DFT results

B2 FeCo [Pm-3m]; r2SCAN; density 8.36 g/cm³; energy above competing phases -21 meV/atom; cohesive energy 4.90 eV/atom; states at Fermi level 0.32 per eV per atom [experiment: density = 8.2 g/cm³ (wairauite)]
cubic FeTaAs [F-43m, No. 216]; r2SCAN; formation energy -0.38 eV/atom
tetragonal Ga<sub>2</sub>Ta<sub>3</sub> [P4/mbm, No. 127], spin-orbit: if heavy; the bands' velocities (r²SCAN, with PBEsol's spin-orbit correction); plasma energy in r2SCAN 3.66 eV
CuGaGe2P4 [Pc]; r²SCAN+rVV10; calculated band gap 0.77 eV
rhombohedral Ta<sub>3</sub>Si<sub>2</sub>N<sub>6</sub>(0001) [R-3m, No. 166]; r²SCAN+D4; surface energy 0.22 J/m2
orthorhombic GaZn<sub>2</sub>Cu<sub>3</sub> [Pmma, No. 51], start: r²SCAN; G₀W₀@r²SCAN; lifetime of electrons at 2 eV by G0W0 19.4 fs; inelastic mean free path of electrons at 2 eV by G0W0 17.6 nm; lifetime of holes at 2 eV by G0W0 17.0 fs; inelastic mean free path of holes at 2 eV by G0W0 9.9 nm; inelastic mean free path of electrons at 5 eV by G0W0 4.3 nm
rhombohedral InCd [R-3m, No. 166]; r²SCAN+rVV10; magnetic moment 0.00 μB/atom
monoclinic CuTlPSe<sub>3</sub> [P2<sub>1</sub>/c, No. 14]; r2SCAN; density 5.66 g/cm³; energy above competing phases 22 meV/atom; cohesive energy 3.12 eV/atom
orthorhombic elemental gallium [Cmmm, No. 65]; r2SCAN; volume 18.0 Å³/atom [experiment: Ga (Cmcm): volume = 18.68 Å³/atom (257 K, diffraction)]
hexagonal BeBaSi [P6<sub>3</sub>/mmc, No. 194]; r2SCAN; formation energy -0.23 eV/atom
cubic LaTlSe<sub>2</sub> [Fd-3m, No. 227]; HSE06; calculated band gap 1.97 eV
monoclinic GaFeBi<sub>2</sub>O<sub>6</sub> [Pc, No. 7]; r²SCAN+U; bulk modulus 112 GPa
orthorhombic Be<sub>2</sub>Nb<sub>3</sub>Ge<sub>2</sub> [Immm, No. 71]; PBEsol; bulk modulus 182 GPa
ScTi4Si2N8 [R-3m]; r2SCAN; density 4.43 g/cm³; energy above competing phases 62 meV/atom; cohesive energy 6.37 eV/atom; states at Fermi level 0.21 per eV per atom
CrRu [Pmma]; r2SCAN; spin polarisation of the current, negative for the minority spin 0.00 %; lowest plasma frequency of any direction 3.49 eV; highest plasma frequency of any direction 4.50 eV; resistivity times mean free path 9.7 10⁻¹⁶ Ω m²; resistivity times mean free path, along the best axis 8.0 10⁻¹⁶ Ω m²; resistivity times mean free path, along the worst axis 12.1 10⁻¹⁶ Ω m²
monoclinic OsRu<sub>2</sub>Ti<sub>3</sub>P<sub>3</sub>(110) [Cm, No. 8]; r²SCAN+rVV10; surface energy 2.39 J/m2